Ce$_{2}$O$_{2}$Te (space group #139) / PBEsol+U / magnetic moment 0.40 μ_B/atom
Cr$_{2}$Ca$_{6}$O (space group #225) / r²SCAN (remark: not the ground state) / magnetic moment 1.02 μ_B/atom
NiPd$_{2}$Cr (space group #119) / PBEsol / magnetic moment 0.00 μ_B/atom
Mn$_{5}$Li$_{7}$O$_{12}$ (space group #10), biaxial ε$_{∥}$ = -1%, (100) plane / PBEsol / magnetic moment 0.50 μ_B/atom
CdNi$_{2}$Pd (space group #123) / PBEsol+SOC / magnetic moment 0.25 μ_B/atom
RhIrMnV (space group #47), biaxial ε$_{∥}$ = +3%, (001) plane / v2-sregTM (remark: doubtful) / magnetic moment 0.40 μ_B/atom
MnSn$_{2}$Te$_{4}$ (space group #12), moments aligned in the same direction / r²SCAN / magnetic moment 0.57 μ_B/atom
Mn2Ir3Ge (space group P63/mmc) / r²SCAN (remark: not the ground state) / magnetic moment 1.47 μ_B/atom
HfTiBr6 (space group P-31m) / rev-vdW-DF2 (remark: doubtful: the k-mesh, or the interpolation on it, may be too coarse) / magnetic moment 0.07 μ_B/atom
PtVTe$_{4}$ (space group #10) / SCAN / magnetic moment 0.30 μ_B/atom
L12 Fe3Pt (space group Pm-3m) / r2SCAN+rVV10 / magnetic moment 2.32 μ_B/atom [experiment: saturation moment per atom 2.2 μB (Cu3Au (L1_2) type, ordered, extrapolated to 0 K, magnetization)]
PuGa2 (space group P6/mmm) / PBEsol / magnetic moment 1.87 μ_B/atom
TbPtC2 (space group Amm2) / r²SCAN (remark: doubtful: the cells may be in different spin or electronic states, so their differences needn't come from the stated change) / magnetic moment 1.46 μ_B/atom
MoMn$_{2}$N (space group #187) / BLYP / magnetic moment 0.26 μ_B/atom
Cu$_{6}$Pd$_{2}$Cr (space group #12) / MS-PBEl / magnetic moment 0.40 μ_B/atom
GdAgOSe (space group P4/nmm) / r2SCANh / magnetic moment 1.75 μ_B/atom
Bi$_{2}$Fe (space group #140), moments aligned in the same direction / OFR2 / magnetic moment 0.79 μ_B/atom
In8PdCe2 (space group P4/mmm, #123) / PBEsol / magnetic moment 0.11 μ_B/atom
Al$_{3}$Fe$_{5}$ (space group #229), biaxial ε$_{∥}$ = +2%, (001) plane / r²SCAN / magnetic moment 1.45 μ_B/atom
Pt$_{6}$MnCr (space group #123), biaxial ε$_{∥}$ = +2%, (110) plane / LAK / magnetic moment 1.08 μ_B/atom
Pt$_{5}$Cr (space group #123), biaxial ε$_{∥}$ = +1%, (001) plane / r²SCAN (remark: doubtful: the run may have ended in a false, metastable or unconverged electronic or spin state) / magnetic moment 0.00 μ_B/atom
Co2NiGa (space group P4/mmm), spins up-down-up-down / TM / magnetic moment 0.00 μ_B/atom
rosiaite-type NiSb$_{2}$O$_{6}$ (space group #162) / PBEsol / magnetic moment 0.22 μ_B/atom
MnB4 (space group Pnnm) / PBEsol / magnetic moment 0.11 μ_B/atom
Pd$_{2}$Ni$_{3}$Co (space group #156), in the CoNi$_{3}$Cu$_{2}$ lattice / r²SCAN / magnetic moment 0.73 μ_B/atom
Ni$_{5}$Pt$_{2}$Fe$_{2}$ (space group #12) / PBEsol / magnetic moment 1.05 μ_B/atom
VBaCl$_{6}$ (space group #148), moments aligned in the same direction / HSE06 / magnetic moment 0.12 μ_B/atom
AlCrF$_{6}$ (space group #123), P4/mmm ordered phase, 67% dissimilar pairs / HSE06 / magnetic moment 0.38 μ_B/atom
infinite-layer NiYO$_{2}$ / mBEEF (remark: doubtful) / magnetic moment 0.24 μ_B/atom
PtCo (space group #62) / r2SCAN+SOC / magnetic moment 1.20 μ_B/atom [experiment: PtCo (P4/mmm): net moment 1.2 μB/atom]
AlFe$_{7}$ (space group #139), (001) plane strained biaxially by +3.6%, remaining dimensions unchanged / r²SCAN / magnetic moment 2.29 μ_B/atom
MnPt2Al (space group Cmmm) / HSE06 (remark: not the ground state) / magnetic moment 1.16 μ_B/atom